DFT results

PBEsol predicts that SmCr2Si2 (space group I4/mmm) (remark: 4f moments left out) has a maximum local magnetic moment of 1.82 μ_B, a μ_0M_s of 0.00 T, a magnitude of the spin polarization at the Fermi level of 0.00 % and a ferromagnetic stabilization energy relative to the lowest competing magnetic order of -129 meV per magnetic atom.
r²SCAN predicts that MgBeC (magnesium beryllium carbide) (space group P4/nmm) has a crystallographic density Dx of 2.77 g cm⁻³, an energy relative to the most stable decomposition products of 185 meV per atom and a cohesive energy per atom of 4.33 eV/atom.
r²SCAN gives FeB-type MnB a maximum local magnetic moment of 2.15 μ_B, a μ_0M_s of 1.46 T, a magnitude of the spin polarization at the Fermi level of 28 % and a ferromagnetic stabilization energy relative to the lowest competing magnetic order of 114 meV per magnetic atom. In experiments on it, the saturation moment per atom is 0.96 μB (extrapolated to 0 K).
r²SCAN predicts that VAu intermetallic (space group P4/nmm) has a volume of 16.0 A^3/atom.
r²SCAN predicts that a (0001) slab of Li4SrIn4Ge4 (lithium strontium indium germanide) (space group P-3m1) has a surface energy γ of 0.50 J/m^2.
r2SCAN+rVV10 predicts that Rh3V2O10 (rhodium vanadium oxide) (space group P21/c) has a volume of 10.1 A^3/atom.
r2SCAN+rVV10 gives LaNbV2Se5 (lanthanum niobium vanadium selenide) (space group P1) a volume of 21.7 A^3/atom.
r²SCAN predicts that VCo3Zn2 intermetallic (space group P-3m1) has a crystallographic density Dx of 8.51 g cm⁻³, an energy relative to the most stable decomposition products of 70 meV per atom, a cohesive energy per atom of 3.69 eV/atom and a D(EF) of 0.43 per eV per atom.
r²SCAN gives NaPdZn intermetallic (space group Pmmm) a heat of formation of -0.38 eV/atom.
r²SCAN predicts that a (311) slab of MnFe3 intermetallic (space group Fm-3m) has a surface energy γ of 2.22 J/m^2.
r²SCAN gives Ir2Si3 (iridium silicide) (space group C2/m) a crystallographic density Dx of 10.37 g cm⁻³, an energy relative to the most stable decomposition products of 75 meV per atom, a cohesive energy per atom of 6.26 eV/atom and a D(EF) of 0.13 per eV per atom.
r2SCAN+rVV10 gives ZnSb2 (space group I41/amd) a heat of formation of -0.04 eV/atom.
r²SCAN predicts that MnPt (space group P4/mmm) has a heat of formation of -0.76 eV/atom.
r2SCAN+rVV10 predicts that Mg5CrAs4 (magnesium chromium arsenide) (space group P-3m1) has a crystallographic density Dx of 3.82 g cm⁻³, an energy relative to the most stable decomposition products of 291 meV per atom, a cohesive energy per atom of 2.92 eV/atom and a D(EF) of 0.30 per eV per atom.
r²SCAN predicts that Al4Ge3 (space group Imm2) has a calculated band-gap energy of 0.00 eV.
r2SCAN+U predicts that Ni3NbO6 (nickel niobium oxide) (space group P21/c) has a magnetic moment of 0.10 μB per atom.
r²SCAN gives MgZnGeO3 (space group P-1) a calculated Eg^dir of 2.86 eV.
r²SCAN predicts that NaSr6Ni3O12 (space group R32) (remark: the magnetic order is undecided) has a magnetic moment of 0.14 μB per atom.
r²SCAN predicts that BaGe2NbN5 (space group P212121) has a volume of 15.3 A^3/atom.
the RPA on the bulk modulus (on PBEsol's orbitals) gives Rb2NaScBr6 (rubidium sodium scandium bromide) (space group Fm-3m) a bulk modulus in the random-phase approximation of 20 GPa.
r²SCAN gives NbCr2C2 (space group P-3m1) a crystallographic density Dx of 6.56 g cm⁻³, a cohesive energy per atom of 5.98 eV/atom and a D(EF) of 0.308 per eV per atom.
r²SCAN gives MgFe2O4 (magnesium iron oxide) (space group I-43d) a bulk modulus K of 80 GPa. When MgFe2O4 (spinel, Fd-3m) is measured, the bulk modulus is 170.5 GPa (300 K, powder XRD equation of state).
r²SCAN gives a (210) slab of Ba3GaAs3 (barium gallium arsenide) (space group Pnma) a surface energy γ of 0.49 J/m^2.
PET-OMat, harmonic, on a structure that the potential relaxed and DFT didn't predicts that WNiRu intermetallic (space group P-6m2) has a minimum optical mode frequency at Γ from a machine-learning force field (MLFF, imaginary modes negative) of 52 1/cm, an ω_max(Γ) (MLIP, no LO-TO splitting) of 245 1/cm, a lowest cell-doubling zone-boundary phonon frequency (MLIP, imaginary modes shown as negative) of 28 1/cm, a largest imaginary phonon frequency from a machine-learning potential (given as negative, 0 if none) of 0 1/cm, a maximum phonon frequency (machine-learning potential) of 257 1/cm and a first moment of the normalised phonon DOS from a machine-learned potential of 169 1/cm.